Calculated properties

compound; space group; case; method; remark; result; measured
AuMoZr2; P4/mmm, No. 123; -; r2SCAN; -; "ρ_ph(300 K) in the ab plane 31.65 uOhm cm; phonon-limited resistivity along the c axis at 300 K 22.61 uOhm cm; electron-phonon coupling strength λ 0.601; electronic mean free path at T = 300 K 4.678 nm"; -
AlPt; P3m1, No. 156; -; PBEsol; -; "ρ_ph(300 K) in the ab plane 16.32 uOhm cm; phonon-limited resistivity along the c axis at 300 K 22.66 uOhm cm; electron-phonon coupling strength λ 0.397; electronic mean free path at T = 300 K 9.326 nm"; AlPt (cubic chiral B20 (FeSi type), P213): resistivity 51 μΩ cm (single crystal, 300 K, electrical transport)
TaZr; P4/nmm, No. 129; -; r2SCAN; -; "ρ_ph(300 K) in the ab plane 34.45 uOhm cm; phonon-limited resistivity along the c axis at 300 K 65.75 uOhm cm; electron-phonon coupling strength λ 1.105; electronic mean free path at T = 300 K 1.953 nm"; -
Al2ZnPtSr; I4mm, No. 107; -; r2SCAN; -; "ρ_ph(300 K) in the ab plane 16.53 uOhm cm; phonon-limited resistivity along the c axis at 300 K 30.31 uOhm cm; electron-phonon coupling strength λ 0.549; electronic mean free path at T = 300 K 6.532 nm"; -
Ca3AgMg2; P4/mmm; -; r2SCAN; -; "ρ_ph(300 K) in the ab plane 11.84 uOhm cm; phonon-limited resistivity along the c axis at 300 K 13.29 uOhm cm; electron-phonon coupling strength λ 0.312; electronic mean free path at T = 300 K 10.15 nm"; -
Al2Cu2NiRhHf2; P-4m2, No. 115; -; r2SCAN; -; "ρ_ph(300 K) in the ab plane 54.74 uOhm cm; phonon-limited resistivity along the c axis at 300 K 48.35 uOhm cm; electron-phonon coupling strength λ 0.687; electronic mean free path at T = 300 K 2.990 nm"; -
Mg3Cu3In; R-3m; on the lattice of Mg3Rh3In; PBEsol; -; "ρ_ph(300 K) in the ab plane 6.575 uOhm cm; phonon-limited resistivity along the c axis at 300 K 9.873 uOhm cm; electron-phonon coupling strength λ 0.352; electronic mean free path at T = 300 K 13.32 nm"; -
Cu2NbTaSi4; P4mm, No. 99; -; r2SCAN; -; "ρ_ph(300 K) in the ab plane 30.59 uOhm cm; phonon-limited resistivity along the c axis at 300 K 29.10 uOhm cm; electron-phonon coupling strength λ 0.148; electronic mean free path at T = 300 K 16.48 nm"; -
Nb3W2C5; P-6m2, No. 187; using the W2Mo3C5 cell parameters; r2SCAN; -; "ρ_ph(300 K) in the ab plane 23.67 uOhm cm; phonon-limited resistivity along the c axis at 300 K 88.28 uOhm cm; electron-phonon coupling strength λ 0.699; electronic mean free path at T = 300 K 3.622 nm"; -
ScCaP; P4/nmm, No. 129; -; r2SCAN; doubtful; "ρ_ph(300 K) in the ab plane 76.90 uOhm cm; phonon-limited resistivity along the c axis at 300 K 136.2 uOhm cm; electron-phonon coupling strength λ 0.278; electronic mean free path at T = 300 K 5.659 nm"; -
hcp copper; -; -; PBEsol; -; "ρ_ph(300 K) in the ab plane 2.221 uOhm cm; phonon-limited resistivity along the c axis at 300 K 1.985 uOhm cm; electron-phonon coupling strength λ 0.155; electronic mean free path at T = 300 K 33.05 nm"; "Cu (Fm-3m): electron–phonon coupling constant 0.13 (average over Fermi surface); Cu (fcc, Fm-3m): resistivity 1.69 μΩ cm, resistivity 1.7 μΩ cm (293 K)"
NiTi2; I4/mmm, No. 139; -; PBEsol; -; "ρ_ph(300 K) in the ab plane 17.35 uOhm cm; phonon-limited resistivity along the c axis at 300 K 21.66 uOhm cm; electron-phonon coupling strength λ 0.341; electronic mean free path at T = 300 K 6.267 nm"; -
AlMo3Zr2; R-3m, No. 166; using the Zr2V3Al cell parameters; r2SCAN; -; "ρ_ph(300 K) in the ab plane 15.24 uOhm cm; phonon-limited resistivity along the c axis at 300 K 29.41 uOhm cm; electron-phonon coupling strength λ 0.440; electronic mean free path at T = 300 K 5.561 nm"; -
Sr2PtCuAs2; P-6m2; -; r2SCAN; doubtful; "ρ_ph(300 K) in the ab plane 27.59 uOhm cm; electronic mean free path at T = 300 K 6.856 nm"; -
MoVSi2C4; P3m1, No. 156; using the WMoSi2C4 cell parameters; PBEsol; -; "ρ_ph(300 K) in the ab plane 163.1 uOhm cm; phonon-limited resistivity along the c axis at 300 K 148.3 uOhm cm; electron-phonon coupling strength λ 0.922; electronic mean free path at T = 300 K 1.563 nm"; -
SnLaAg; P4/nmm, No. 129; -; PBEsol; -; "ρ_ph(300 K) in the ab plane 46.86 uOhm cm; phonon-limited resistivity along the c axis at 300 K 103.0 uOhm cm; electron-phonon coupling strength λ 0.226; electronic mean free path at T = 300 K 6.683 nm"; -